Q: What does HSE06+D3(BJ) give for Mo2S5Se3W2 (space group Cm, #8)?
A: The calculated widest gap near the Fermi level is 1.351 eV and the calculated gap between filled and empty levels is 1.351 eV.

Q: What does r2SCAN+rVV10 give for the Cu_Ge defect in GeSb2Te4 (space group R3m, #160) (on 1 of 4 sublattice sites)?
A: The calculated widest gap near the Fermi level is 0.436 eV and the calculated gap between filled and empty levels is 0.000 eV.

Q: What does DFT-HSE06 give for AlAs3BGa (space group Imm2, #44)?
A: The calculated widest gap near the Fermi level is 1.570 eV and the calculated gap between filled and empty levels is 1.570 eV.

Q: What does CAM-B3LYP give for Bi4MgO8 (space group P-1, #2)?
A: The calculated widest gap near the Fermi level is 4.386 eV and the calculated gap between filled and empty levels is 4.386 eV.

Task: estimate the DFT-PBEsol result for CaHfO3 (space group Cmcm, #63).
Answer: calculated widest gap near the Fermi level 3.908 eV and calculated gap between filled and empty levels 3.908 eV

Task: estimate the DFT-r2SCAN result for KAuSe2 (space group P4/mbm).
Answer: calculated widest gap near the Fermi level 1.039 eV and calculated gap between filled and empty levels 1.039 eV

Task: estimate the DFT-HSE06 result for the Pb_Fe defect in AsFeO4 (space group Pmn2_1, #31) (on 1 of 4 sublattice sites) (remark: not the ground state; doubtful: the moment doesn't fit the electron count, so bands are partly filled on this k-mesh).
Answer: calculated widest gap near the Fermi level 1.392 eV, calculated gap between filled and empty levels 0.000 eV, net spin moment of the cell 14.48 μB and largest spin moment on one atom 4.229 μB

Task: estimate the DFT-HSE06 result for Ag2AlS4Tl (space group I-4, #82) (remark: doubtful).
Answer: calculated widest gap near the Fermi level 1.573 eV

Task: estimate the DD-PBE0 result for HgP2Sr2 (space group Cmc2_1, #36).
Answer: calculated widest gap near the Fermi level 0.958 eV and calculated gap between filled and empty levels 0.958 eV

Task: estimate the RS-DDH result for Os substituting for Ru in CaRuO4 (space group I41/amd) (1 in 8).
Answer: calculated widest gap near the Fermi level 1.954 eV, calculated gap between filled and empty levels 1.954 eV, net spin moment of the cell 0.000 μB and largest spin moment on one atom 0.911 μB

Task: estimate the DFT-HSE06 result for the Zn_In defect (site 8 of 8) in As7In8P (space group R3m, #160) (doped with 4.17% zinc) (remark: doubtful: the cell isn't fully relaxed).
Answer: calculated widest gap near the Fermi level 0.447 eV and calculated gap between filled and empty levels 0.000 eV

Q: What does DFT-HSE06 give for the Se_Li[0] defect (site 1 of 2) in AlLi2Se4Tl (space group I-4, #82) (simulation box of 40 atoms) (remark: doubtful)?
A: The calculated widest gap near the Fermi level is 0.852 eV.

In the lab, GaInO4Zn (R-3m) shows a band gap of 3.5 eV (single crystal).
Q: What does DFT-HSE06 give for GaInO4Zn (space group R3m, #160)?
A: The calculated widest gap near the Fermi level is 3.019 eV and the calculated gap between filled and empty levels is 3.019 eV.

As measured, CdZn3Se4 (alloy, F-43m) has a band gap of 2.46 eV (film, 15 K, photoluminescence).
Q: What does SG4 give for CdZn3Se4 (space group P-4m2)?
A: The calculated widest gap near the Fermi level is 0.987 eV and the calculated gap between filled and empty levels is 0.987 eV.

Task: estimate the DFT-HSE06 result for CaS4Sn2 (space group Ama2, #40).
Answer: calculated widest gap near the Fermi level 2.262 eV and calculated gap between filled and empty levels 2.262 eV

Task: estimate the DFT-HSE06 result for the Sn_In defect in In2Li2STe3 (space group C2, #5) (on 1 of 8 sublattice sites).
Answer: calculated widest gap near the Fermi level 1.032 eV and calculated gap between filled and empty levels 0.000 eV